Simulation summary

## InGaSSe (space group P3m1), sheet, 2 layers
optB88-vdW results
remark: doubtful
ionisation energy: 5.90 eV

## Ga2 S1 Se1, sheet
PBE results
remark: doubtful
ionisation energy: 6.14 eV

## wurtzite AlN (space group P63mc), (10-10) surface, 13.5 Å film
PBE+D4 results
ionisation energy: 5.60 eV
measured: AlN (P63mc): ionisation energy = 9.5 eV (air-exposed epitaxial film, unchanged after sputter and anneal, synchrotron ARUPS)

## (11-20)-oriented Al1 As5 Ga2 In2 surface (space group R3m, no. 160), film 6.2 angstroms in thickness
PBEsol results
ionisation energy: 5.07 eV

## (001)-oriented Fe1 Pd1 Si2 surface (space group P21, no. 4), film 4.7 angstroms in thickness
r2SCAN results
remark: doubtful
ionisation energy: 4.86 eV

## Zn2SSe (space group P3m1), (11-20) surface, 5.9 Å film
PBEsol+D3(BJ) results
ionisation energy: 6.06 eV

## SC16 GaAs (space group Pa-3), (110) surface, 4.9 Å film
r2SCAN results
remark: doubtful: the cells may differ in a second way, such as a distortion that only some of them made, so their differences needn't come from the stated change
ionisation energy: 5.22 eV
measured: GaAs (F-43m): ionisation energy = 5.56 eV ((110) face)

## (11-20)-oriented As2 Ga2 In1 Sb1 surface (space group P3m1, no. 156), film 4.3 angstroms in thickness
PBEsol results
ionisation energy: 5.04 eV

## (110)-oriented 3C-SiC surface (space group F-43m, no. 216), 20.0 Å slab, dangling bonds saturated with H
AM05 results
ionisation energy: 4.94 eV

## GaTe (space group R3m), sheet, 3 layers
HSE06@PBE results
remark: doubtful
ionisation energy: 4.93 eV
measured: GaTe (C2/m): ionisation energy = 4.95 eV

## Cd2 Sb2 Sr1, (11-20) film, t ≈ 9 Å, outermost Sb atoms replaced with P
PBEsol results
ionisation energy: 3.68 eV

## Mo3 S1 Se5 (space group Cm, no. 8), sheet, thickness of 2 layers
HSE06@PBE results
remark: doubtful
ionisation energy: 4.98 eV